Computed values

Within DFT (LDA), layered LiVO2 is found to have a local spin moment on V of 0.00 μ_B. Experiment gives KBiSe2 (alloy, Fm-3m) a band gap of 0.84 eV (diffuse reflectance). Within r2SCANh, KBiSe2 in R-3m is found to have a calculated minimum direct band gap of 2.25 eV. In experiments on K4Nb6O17 (Pna21), the volume is 15.55 Å³/atom (diffraction). Within MS2, tetrapotassium hexaniobate (K4Nb6O17) in Pna21 is found to have a mean atomic volume of 16 Å³ per atom. Experiment gives Tl6SeI4 (P4/mnc) a formation enthalpy of -609.7 kJ/mol (298 K, EMF). thallium selenide iodide (Tl6SeI4) in P4/mnc was studied in SCAN, where its formation energy per atom equals -0.6 eV/atom. When Ca2AlNbO6 (P21/c) is measured, the static permittivity is 30 (dielectric resonator). Within BLYP, double perovskite Ca2AlNbO6 is found to have an ε(0) of 29. Experimentally, AgF (Fm-3m) has a zone-centre LO phonon of 9.6 THz (NaCl structure). rock salt silver monofluoride was studied in revTPSS (remark: the same as without the splitting, since it is a metal in revTPSS), where its highest Γ-point phonon frequency including LO-TO splitting equals 195 1/cm. Within RPA, B2 ScRu (using the r²SCAN-relaxed structure) is found to have an atomisation energy per atom of 5.79 eV/atom. Experiment gives LiOH (P4/nmm) a = 3.56 Å (PbO type). anhydrous lithium hydroxide (LiOH) in P4/nmm was studied in B3LYP, where its cell parameter a equals 3.534 Å and its cell parameter along the c axis equals 4.772 Å. orthorhombic BaI2 in Pnma was studied in B3LYP, where its calculated energy gap equals 5.0 eV. Within HSE06+D3, L21 Ni2HfAl is found to have a local spin moment on Ni of 0.25 μ_B. As measured, LuFeO3 (P63cm) has an ordered moment of 2.84 μB (for Fe, at 6 K, by neutron diffraction, on a bulk sol-gel sample). Within vdW-DF2, orthorhombic LuFeO3 in Pnma is found to have a local spin moment on Fe of 3.53 μ_B. Within B3LYP, SrIn2As2 in P63/mmc is found to have a formation energy per atom of -0.8 eV/atom.